{"compound": "Cd[B(OH)4]2·2H2O", "space_group": "P2/c", "method": "r²SCAN+rVV10", "cell volume per atom [Å³/atom]": 7.6}
{"compound": "Sr2FeO4", "space_group": "P2_1/c", "method": "r²SCAN+U", "cell volume per atom [Å³/atom]": 14.9}
{"compound": "SrMg3SiN4", "space_group": "I4_1/a", "method": "r2SCAN meta-GGA", "cell volume per atom [Å³/atom]": 12.5, "expt.": "volume = 12.40 Å³/atom (293 K, diffraction)"}
{"compound": "C14H14CdCl2N2O", "space_group": "P-1", "method": "r²SCAN+rVV10", "cell volume per atom [Å³/atom]": 10.8, "expt.": "volume = 11.64 Å³/atom (293 K, diffraction)"}
{"compound": "RbSn", "space_group": "I41/acd", "method": "r2SCAN meta-GGA", "cell volume per atom [Å³/atom]": 42.4, "expt.": "volume = 41.50 Å³/atom (295 K, diffraction)"}
{"compound": "MgSb4Se7", "space_group": "C2/m", "method": "r²SCAN+rVV10", "cell volume per atom [Å³/atom]": 26.9}
{"compound": "SrZrO3", "space_group": "R-3c", "method": "r2SCAN meta-GGA", "cell volume per atom [Å³/atom]": 13.9, "expt.": "SrZrO3 (Pnma): volume = 13.79 Å³/atom (diffraction)"}
{"compound": "SrMg4Ge3", "space_group": "P4/mmm", "method": "r2SCAN meta-GGA", "cell volume per atom [Å³/atom]": 22.6}
{"compound": "Y2CoRuGa", "space_group": "Imm2", "method": "r2SCAN meta-GGA", "cell volume per atom [Å³/atom]": 19.5}
{"compound": "FeRh2", "space_group": "Cm", "method": "r2SCAN meta-GGA", "cell volume per atom [Å³/atom]": 13.3}
{"compound": "LaY3Te4", "space_group": "Cmmm", "method": "r²SCAN+rVV10", "cell volume per atom [Å³/atom]": 30.1}
{"compound": "Hf2AlC", "space_group": "R-3m", "method": "r2SCAN meta-GGA", "cell volume per atom [Å³/atom]": 16.5}